Experiment gives Sr3Ti2O7 (I4/mmm) a = 3.899, c = 20.315 Å (295 K, powder XRD). According to r2SCAN meta-GGA, Ruddlesden–Popper Sr3Ti2O7 [I4/mmm] has a lattice constant a of 3.902 Å and a lattice constant c of 20.343 Å.

Measurements on ReCl3 (R-3m) find a formation enthalpy of -264 kJ/mol (298 K). According to HSE06, corrected for spin-orbit coupling, ReCl₃ (rhenium trichloride) [R3̄m] (remark: it relaxed far from the starting structure) has a formation energy of -0.74 eV per atom.